Simulation summary

Task: estimate the r2SCAN result for Pd3HgH [Pm-3m].
Answer: theoretical E_gap 0.00 eV

Task: estimate the r2SCAN result for ScCoGe [P-62m].
Answer: partial DOS of Sc 3d states at EF per eV and Sc atom 0.25, partial DOS of Co 3d states at EF per eV and Co atom 0.28, partial DOS of Ge 4s states at EF per eV and Ge atom 0.008 and partial DOS of Ge 4p states at EF per eV and Ge atom 0.21

Task: estimate the r²SCAN+rVV10 result for Ba2MnS4 [I4/mmm].
Answer: plasma energy ħω_p 2.20 eV, rms electron group velocity at EF 2.54 ×10⁵ m/s, ρ·λ 34.8 ×10⁻¹⁶ Ω m², minimum plasma energy ħω_p 1.21 eV, largest intraband plasma frequency 2.56 eV and resistivity × MFP along the best axis 29.1 ×10⁻¹⁶ Ω m²

Task: estimate the r2SCAN result for 237Np Mössbauer spectroscopy of K3Na2NpO6 [C2/m].
Answer: chemical isomer shift of neptunium with respect to NpAl2 -81 mm/s, e²qQ for Np 6.07 mm/s, EFG tensor eigenvalue Vzz for Np 3.10 ×10²¹ V/m² and ηQ(Np) 0.25

Q: What does r2SCAN give for Cu2IrGa [F-43m]?
A: The Ga 4p orbital occupancy per atom is 2.5 and the occupied Ga 4p band center relative to the Fermi level is -4.52 eV.

Q: What does HSE06 give for C14H20O3 [P-1]?
A: The theoretical E_gap is 5.13 eV.

Task: estimate the r²SCAN shifted to the HSE06 gap with spin–orbit coupling result for La2BiH2I [P-3m1].
Answer: static refractive index n(0) 3.16, high-frequency dielectric constant 9.98, n at 589 nm 3.29, Δn(λ → ∞) 0.011, Δn(589 nm) 0.418 and threshold energy for direct absorption of 1 per micrometer 1.34 eV

Task: estimate the r²SCAN+rVV10 result for Rb3PaPu3S8 [R-3m].
Answer: distance to the convex hull 9 meV atom⁻¹, atomisation energy per atom 4.95 eV atom⁻¹, density 5.43 g cm⁻³ and ΔEf with SOC -1.933 eV atom⁻¹

Task: estimate the r2SCAN result for Mn6AlGe [Pm-3].
Answer: unsigned quadrupole coupling constant (QCC) of Al 1.64 MHz, maximum aluminum nuclear quadrupole resonance (NQR) frequency 0.492 MHz, EFG tensor eigenvalue Vzz for Ge -0.99 ×10²¹ V/m², ηQ(Ge) 0.00, unsigned quadrupole coupling constant (QCC) of Ge 4.70 MHz and maximum germanium nuclear quadrupole resonance (NQR) frequency 0.784 MHz

Q: What does r²SCAN+rVV10 give for C12H14N2O [P21]?
A: The formation enthalpy is -0.11 eV atom⁻¹.

Q: What does r²SCAN+rVV10 shifted to the HSE06 gap give for HgInZrI6 [P312]?
A: The no(589 nm) is 2.42 and the refractive index for 589 nm light polarised parallel to the c-axis is 2.50.

Task: estimate the r²SCAN+U+rVV10 result for Fe2HCl6 [P-1].
Answer: EFG tensor eigenvalue Vzz for H 1.85 ×10²¹ V/m², ηQ(H) 0.05, unsigned quadrupole coupling constant (QCC) of H 0.128 MHz and maximum hydrogen nuclear quadrupole resonance (NQR) frequency 0.098 MHz

Task: estimate the r²SCAN+rVV10 result for ordered TlTe0.5Se1.5 [C2/c].
Answer: EFG tensor eigenvalue Vzz for Tl 8.17 ×10²¹ V/m², ηQ(Tl) 0.39, EFG tensor eigenvalue Vzz for Te 8.68 ×10²¹ V/m² and ηQ(Te) 0.90

Q: What does r2SCAN give for Nb5Au2 [I4/mmm]?
A: The dNN(Nb–Au) is 2.84 Å and the nearest-neighbour Nb–Nb distance is 2.84 Å.

Task: estimate the r2SCAN result for Sc2Sb [I4/mmm].
Answer: average volume of scandium atoms by Bader partitioning 15.2 Å^3 and average volume of antimony atoms by Bader partitioning 40.0 Å^3

Q: What does r²SCAN+rVV10 give for C26H20O4 [P-1]?
A: The mean atomic volume is 9.4 Å^3/atom.

Task: estimate the r2SCAN result for Cu2SnP [Pmmn].
Answer: theoretical Eg (with SOC) 0.00 eV

Q: What does HSE06 give for FeWO3F2 [Cmcm]?
A: The largest magnitude of the magnetisation integrated over one Fe-centred atomic sphere is 3.40 Bohr magnetons.

Task: estimate the r²SCAN+rVV10 result for BiSbAs [C2/m].
Answer: unsigned quadrupole coupling constant (QCC) of Sb 86.4 MHz, maximum antimony nuclear quadrupole resonance (NQR) frequency 23.0 MHz, EFG tensor eigenvalue Vzz for As 6.70 ×10²¹ V/m², ηQ(As) 0.84, unsigned quadrupole coupling constant (QCC) of As 50.4 MHz and maximum arsenic nuclear quadrupole resonance (NQR) frequency 28.0 MHz

Experiment gives CdAl2S4 (I-4) a bulk modulus of 44.6 GPa (powder, high-pressure X-ray diffraction).
Task: estimate the r2SCAN result for spinel cadmium thioaluminate [Fd-3m].
Answer: band gap pressure coefficient 4.4 meV/GPa, theoretical derivative of the band gap with respect to ln V -0.39 eV, theoretical volume deformation potential of the minimum direct band gap -0.32 eV and hydrostatic bulk modulus 88.5 GPa

Q: What does r2SCAN give for Ca2Pt2Sb [C2/c]?
A: The average volume of calcium atoms by Bader partitioning is 13.7 Å^3, the average volume of platinum atoms by Bader partitioning is 27.8 Å^3 and the average volume of antimony atoms by Bader partitioning is 28.6 Å^3.

Task: estimate the r2SCAN result for LiAcOTe [P4/nmm].
Answer: EFG tensor eigenvalue Vzz for O 0.21 ×10²¹ V/m², ηQ(O) 0.00, unsigned quadrupole coupling constant (QCC) of O 0.128 MHz, maximum oxygen nuclear quadrupole resonance (NQR) frequency 0.038 MHz, EFG tensor eigenvalue Vzz for Te 1.44 ×10²¹ V/m² and ηQ(Te) 0.00

Q: What does r2SCAN give for Cu6ZnAl2 [C2/c]?
A: The Cu 3d orbital occupancy per atom is 9.8, the occupied Cu 3d band center relative to the Fermi level is -3.67 eV, the Zn 3d orbital occupancy per atom is 10, the occupied Zn 3d band center relative to the Fermi level is -7.83 eV, the Al 3p orbital occupancy per atom is 2.8 and the occupied Al 3p band center relative to the Fermi level is -4.32 eV.

Q: What does r2SCAN give for Sc4ZrO [C2/c] (remark: metallic, and in good metals electrons carry most of the heat)?
A: The Pugh's ductility index (B/G) is 1.76, the vl is 6.09 km/s, the shear wave velocity is 3.47 km/s, the average speed of sound is 3.85 km/s, the TD is 423 K and the minimal lattice thermal conductivity (k_min) is 0.99 W/m-K.